K2NaSb [F-43m]; hybrid DFT (HSE06); theoretical E_g^dir: 1.274 eV
C3 Si2 Zr1 [Imm2]; GW (G0W0@r2SCAN); theoretical E_g^dir: 0.840 eV
Ba₂LaAuO₆ (barium lanthanum gold oxide) [Fm3̄m]; hybrid DFT (HSE06); theoretical E_g^dir: 3.510 eV
CaO₂ (calcium oxide) [Immm], -2.25% biaxial strain in the (100) plane; DSH; theoretical E_g^dir: 7.017 eV
Br1 Cd3 I2 P1 [Pm], -0.75% uniaxial strain along [010]; optB86b-vdW; theoretical E_g^dir: 1.174 eV
Ge1 Rb2 Se1 Te1 [P2₁/m]; hybrid DFT (HSE06); theoretical E_g^dir: 1.744 eV
half-Heusler LiZnAs [F4̄3m], +2% uniaxial strain along [110]; M11; theoretical E_g^dir: 5.724 eV [observed: unstrained LiZnAs (F-43m): band gap = 1.51 eV (300 K, optical absorption edge)]
PtTeO4 [I-4]; WC; theoretical E_g^dir: 0.546 eV